DFT results

| formula | space group | case | functional | remark | result | experiment |
|---|---|---|---|---|---|---|
| zircon-type samarium(III) arsenate | - | - | DFT (r2SCAN) | - | strongest infrared line 786 cm-1; strongest infrared line's intensity 1680 km/mol; total infrared intensity 4032 km/mol; highest polar longitudinal frequency 926 cm-1 | - |
| RuS2 | Pnnm | at 300 K | DFT (r2SCAN) | - | lattice thermal conductivity 34 W/(m K); isotopically pure lattice thermal conductivity 37 W/(m K); lattice thermal conductivity in 100 nm grains 19 W/(m K); lattice thermal diffusivity 15 mm²/s; isochoric heat capacity 2.25 MJ/(m³ K); heat capacity weighted anharmonic linewidth percent of frequency 0.32 | RuS2 (Pa-3): thermal conductivity = 20 W/(m K) (polycrystal, 300 K) |
| D022 titanium trialuminide | - | at a temperature of 600 K | DFT (r2SCAN) | - | median speed (heat carriers along the best direction) 2.8 km/s; median lifetime (heat carriers along the best direction) 4.0 ps | - |
| strontium peroxide (SrO2) | C2/c | at a temperature of 300 K | DFT (r2SCAN) | - | frequency below which heat is carried in 100 nm grains (50%) 87 cm-1; frequency below which heat is carried in 100 nm grains (90%) 178 cm-1 | - |
| Rb2Th2S5 | Cmce | - | r2SCAN+rVV10 | - | mean phonon frequency (Rb) 82 cm-1; mean phonon frequency (Th) 95 cm-1; mean phonon frequency (S) 214 cm-1 | - |
| perovskite sodium uranate(V) | - | - | r2SCAN+U and HSE06 | - | strongest infrared line 435 cm-1; strongest infrared line's intensity 1780 km/mol; total infrared intensity 6380 km/mol; highest polar longitudinal frequency 738 cm-1 | - |
| MgZn3O4 | Cm | - | DFT (r2SCAN) | - | static dielectric constant 8.0 | - |
| Zn2B2O5 | P-1 | - | DFT (r2SCAN) | without LO-TO splitting | highest zone-center phonon 1456 cm-1 | - |